Simulation summary

Ni2AuGa (space group No. 123), +2.4% biaxial strain in the (001) plane / r2SCAN-L / volume 13.4 Å³ per atom
AgGaSe2 (space group Pmn21) / r2SCAN / volume 25.2 Å³ per atom [experiment: AgGaSe2 (I-42d): volume = 24.42 Å³/atom (diffraction)]
KPN2 (space group No. 227) / r2SCAN / volume 12.7 Å³ per atom
HfZrPd2 (space group No. 47) / r2SCAN / volume 18.4 Å³ per atom
LiCuAl2Se4 (space group No. 82) / vdW-DF2 / volume 24.3 Å³ per atom
BaMg5P4 (space group No. 164) / SG4 / volume 21.6 Å³ per atom
RbTl2NbSe4 (space group I-42m), at 2 GPa / r2SCANh / volume 30.2 Å³ per atom
BaSr2ZrAl2O9 (space group P-3m1), -1% biaxial strain in the (0001) plane / r2SCAN / volume 12.1 Å³ per atom